DFT results

When PtCu2Al (P4/mmm) is calculated with DFT-PBEsol, the product of resistivity and electron mean free path, averaged over directions is 8.447 10⁻¹⁶ Ω m², the ρλ perpendicular to the c-axis is 8.053 10⁻¹⁶ Ω m², the ρ0 × λ (∥ c) is 9.366 10⁻¹⁶ Ω m², the Hill-averaged Poisson ratio is 0.341, the polycrystalline longitudinal elastic wave velocity vl is 4.939 km s⁻¹ and the transverse acoustic velocity vT in polycrystalline form is 2.429 km s⁻¹.

We ran DFT-PBEsol on intermetallic Y₂CuGa (Fm3̄m, No. 225) and found that its E_f is -0.43 eV/atom.

When Na2Te (Fm-3m) is calculated with DFT (r2SCAN), the lattice thermal conductivity (κxx + κyy + κzz)/3 at room temperature is 4.488 W m-1 K-1 and the direction-averaged lattice contribution to the thermal conductivity at room temperature with every element isotopically pure is 4.532 W m-1 K-1.

We ran hybrid DFT (HSE06) on Rb₂VCl₃F (Immm, No. 71) (under uniaxial strain of +0.8% in the [001] direction) (remark: not the ground state) and found that its atomic volume is 25.9 Å³/atom.

We ran DFT-PBEsol on tantalum cobalt boride (TaCo₂B₂) (I4/mmm, No. 139) and found that its atomic volume is 9.4 Å³/atom.

We ran hybrid DFT (HSE06) on ordered Ba₀.₅Ca₀.₅F₂ (Cmc2₁, No. 36) and found that its calculated Eg^dir is 8.466 eV.

We ran DFT (LDA) on tin hafnium oxide (SnHfO₃) (R3m, No. 160) and found that its electron band mass is 0.41 mₑ.

We ran DFT (r2SCAN) on RbAgMgCl4 (I4mm) (on the lattice of RbKMgCl4) and found that its lowest zone-center optical phonon frequency (negative if imaginary) is -66.76 1/cm, its average high-frequency dielectric constant is 2.818, its zero-frequency electronic refractive index (directional average) is 1.679 and its optical birefringence (extraordinary minus ordinary) is 0.042.

We ran DFT-PBEsol on alpha-AgGaO2 (R-3m) (-3% biaxial strain in the (0001) plane) and found that its atomic volume is 11.4 Å³/atom. Experiment gives unstrained AgGaO2 (Pna21) a volume of 13.59 Å³/atom (293 K, diffraction).

We ran SOGGA on KRbLaYTe₄ (P2/m, No. 10) ((001) plane strained biaxially by -0.8%) and found that its atomic volume is 36.3 Å³/atom.

When SrSnSSe (P4/mmm, No. 123) is calculated with DFT (LDA), the atomic volume is 26.0 Å³/atom.

We ran hybrid DFT (HSE06) on cubic boron arsenide ((110) plane strained biaxially by +1%) and found that its lowest zone-center optical phonon frequency (negative if imaginary) is 702.3 1/cm.

When intermetallic TaNi₅ (F4̄3m, No. 216) (under uniaxial strain of -2.4% in the [111] direction) is calculated with HSEsol, the DOS within ~0.2 eV of EF is 0.430 states/eV per atom, the strain energy Es is 5.562 meV atom⁻¹ and the axial stress under uniaxial loading (tensile positive) is -7.348 GPa.

When intermetallic ScLa₂Zn₃ (P4/mmm, No. 123) is calculated with DFT (r2SCAN), the DOS within ~0.2 eV of EF is 0.966 states/eV per atom, the Drude ħω_p (rms average over x, y and z) is 3.760 eV, the in-plane Drude plasma frequency is 4.171 eV, the Drude plasma energy ħω_p along the c axis is 2.758 eV, the product of resistivity and electron mean free path, averaged over directions is 13.56 10⁻¹⁶ Ω m² and the ρλ perpendicular to the c-axis is 11.00 10⁻¹⁶ Ω m².

We ran MACE-MPA-0 (machine-learned potential) on CuAl4 (P-6m2) and found that its atomic volume is 15.3 Å³/atom.

When Mg2Si (Fm-3m) (+1% biaxial strain in the (111) plane) is calculated with hybrid DFT (HSE06), the calculated Eg^dir is 2.444 eV. As measured, unstrained Mg2Si (antifluorite, Fm-3m) has a smallest direct gap of 2.27 eV (E0 transition at k = 0, tentative assignment, electroreflectance).

When Mg₂Zn₄Se₃S₂Te (P1, No. 1) is calculated with SOGGA, the electron band mass is 0.14 mₑ.

We ran rVV10 on 1T-germanium ditelluride and found that its atomic volume is 29.4 Å³/atom.

We ran EAM (force field) on intermetallic Zr₂AuAl₃ (R3̄m, No. 166) and found that its atomic volume is 18.9 Å³/atom.

When lanthanum lutetium scandium oxide (La₆LuScO₂) (Fm3̄m, No. 225) ((001) plane strained biaxially by -1%) is calculated with DFT-PBEsol, the lowest zone-center optical phonon frequency (negative if imaginary) is 47.38 1/cm.

When intermetallic V₅Ir (Cmmm, No. 65) is calculated with DFT (LDA), the DOS within ~0.2 eV of EF is 0.760 states/eV per atom.

We ran HSE12s on intermetallic NiIn₂ (I4/mcm, No. 140) and found that its atomic volume is 18.5 Å³/atom.

We ran DFT-PBEsol on potassium sodium zinc antimonide (KNaZn₂Sb₂) (P3̄m1, No. 164) and found that its compression modulus is 29 GPa.

When 1T-niobium disulphide (P3̄m1, No. 164) is calculated with DFT-PBEsol, the DOS within ~0.4 eV of EF is 0.534 states/eV per atom.

We ran SevenNet-l3i5 (machine-learned potential) on Ti2Se (P63/mmc) (-2.4% biaxial strain in the (0001) plane) and found that its atomic volume is 17.1 Å³/atom. As measured, unstrained Ti2Se (Pnnm) has a volume of 16.46 Å³/atom (diffraction).

When intermetallic TiAu₂ (I4/mmm, No. 139) is calculated with HISS, the atomic volume is 17.2 Å³/atom. When TiAu2 (I4/mmm) is measured, the volume is 16.74 Å³/atom (diffraction).

We ran DFT-PBEsol on TaNbCo4Al6 (I4/mmm) (-1% biaxial strain in the (100) plane) (remark: without LO-TO splitting) and found that its highest-frequency Γ mode without LO–TO splitting is 404 1/cm.

When Ge4As3PSe4 (P1) is calculated with HSE06+D3(BJ), the calculated E_gap is 1.00 eV.

We ran DFT (r2SCAN) on NiAs-type magnesium telluride and found that its static k value is 18.4. In the lab, MgTe (β, wurtzite, P63mc) shows a static permittivity of 6.1.

We ran AM05 on magnesium zirconium nitride (MgZrN₂) (I4₁/amd, No. 141) ((001) plane strained biaxially by -3%) and found that its atomic volume is 10.9 Å³/atom.

When A15 V3Ga (Pm-3n) (+3% biaxial strain in the (001) plane, other dimensions held) is calculated with DFT (LDA), the DOS within ~0.2 eV of EF is 1.712 states/eV per atom, the strain energy Es is 24.90 meV atom⁻¹ and the average of the two in-plane principal stresses (tension taken as positive) is 10.04 GPa.

When NaMg2AlS4 (I-42m) is calculated with DSH, the calculated E_gap is 5.51 eV.